crystal; space group; system; method; remark; result; experiment
rhombohedral BaSb2As2O11; R-3m, No. 166; -; MACE-MPA-0 (machine-learned potential); -; "G_H 41.43 GPa; Young's modulus E in the Hill approximation 105.4 GPa; C11 166.4 GPa; C12 69.51 GPa; C13 39.86 GPa; C33 98.17 GPa"; -
tetragonal Zr2Ge; I4/mcm, No. 140; -; MACE-MPA-0 (machine-learned potential); -; "G_H 74.23 GPa; Young's modulus E in the Hill approximation 183.1 GPa; C11 202.7 GPa; C12 71.77 GPa; C13 73.78 GPa; C33 186.8 GPa"; -
YHf2N3; P-3m1; -2% uniaxial strain along [0001]; HSE06 hybrid DFT; -; volume per atom 12.2 Å^3/atom; -
TaCuAl; Imma; -; DFT (PBEsol); -; volume per atom 14.2 Å^3/atom; -
rhombohedral LaCo; R-3m, No. 166; -; PET-OMat-S (machine-learned potential); -; lowest zone-centre optic mode frequency (negative when imaginary) 30.63 cm-1; -
orthorhombic AlB2N3; Imm2, No. 44; -0.5% uniaxial strain along [010]; HSEsol; -; calculated minimum vertical band gap 4.681 eV; -
trigonal Al3N2P; P3m1, No. 156; -; HSE06 hybrid DFT; -; B_0 142 GPa; -
rhombohedral ordered CdS0.2Se0.4Te0.4; R3m, No. 160; -; PET-OMAD-S (machine-learned potential); -; volume per atom 23.6 Å^3/atom; -
hexagonal Ti6HfAl; P-6m2, No. 187; -; MACE-MPA-0 (machine-learned potential); without LO-TO splitting; maximum zone-center phonon frequency (no LO-TO splitting) 221 cm-1; -
tetragonal ordered Ru3ZnSi0.5Ge1.5; I4mm, No. 107; -; DFT (PBEsol); -; "N(E) within ~0.4 eV of E_F 0.638 states/eV per atom; G_H 87.20 GPa; Young's modulus E in the Hill approximation 232.0 GPa; highest Γ-point phonon frequency of the simulation cell 309.8 cm-1; ν_VRH 0.330; polycrystalline longitudinal sound velocity 5.775 km s⁻¹"; -
monoclinic La2HfZrO7; Cm, No. 8; -; r2SCAN meta-GGA; -; static k value 11.5; -
NiPdZn2As2; P-4m2; -; HSE06 hybrid DFT; -; N(E) within ~0.4 eV of E_F 0.243 states/eV per atom; -
chalcopyrite ZnGeP2; I-42d; -; r2SCAN meta-GGA; -; volume per atom 19.9 Å^3/atom; volume 20.05 Å³/atom (diffraction)
tetragonal Na2Mg2PBi; P4mm, No. 99; -; DFT (PBEsol); -; volume per atom 24.7 Å^3/atom; -
tetragonal LuInP2O8; I-4m2, No. 119; -; DFT (PBEsol); -; static k value 9.3; -
trigonal GeZr2S3Se3; P3m1, No. 156; +1.5% biaxial strain in the (10-10) plane; HSE06 hybrid DFT; -; calculated band gap E_g 0.49 eV; -
rhombohedral NaAlPb2O6; R3, No. 146; -; HSE06 hybrid DFT; -; "C33 200.5 GPa; C44 67.15 GPa; ν_VRH 0.276; polycrystalline longitudinal sound velocity 5.332 km s⁻¹; polycrystalline transverse sound velocity 2.966 km s⁻¹; elastic Debye temperature θ_D 428.4 K"; -
cubic Cs2SiCl6; Fm-3m, No. 225; -; PET-MAD-S 1.6 (machine-learned potential); -; "polycrystalline longitudinal sound velocity 2.597 km s⁻¹; polycrystalline transverse sound velocity 1.493 km s⁻¹; elastic Debye temperature θ_D 158.5 K"; -
hexagonal magnesium diboride; -; -; DFT (PBEsol); -; elastic Debye temperature θ_D 1052 K; Debye temperature 750 K (AlB2 type, calorimetric, specific heat)
rhombohedral ZnSi; R-3m, No. 166; -; r2SCAN meta-GGA; without LO-TO splitting; maximum zone-center phonon frequency (no LO-TO splitting) 189 cm-1; -
Sc3Ni; Immm; -; HSE06 hybrid DFT; -; N(E) within ~0.4 eV of E_F 0.752 states/eV per atom; -
In2GaAlP4; Pm; -1% uniaxial strain along [010]; HSE06 hybrid DFT; -; "longest center-to-vertex distance in the Al coordination polyhedron 2.430 angstrom; strain averaged over the two transverse directions 0.252 %"; -
trigonal VAlC2; P3m1, No. 156; -; TM; -; volume per atom 10.8 Å^3/atom; -
orthorhombic Mg3STe2; Imm2, No. 44; -; PET-OMat-S+D3(BJ) (machine-learned potential); -; volume per atom 28.9 Å^3/atom; -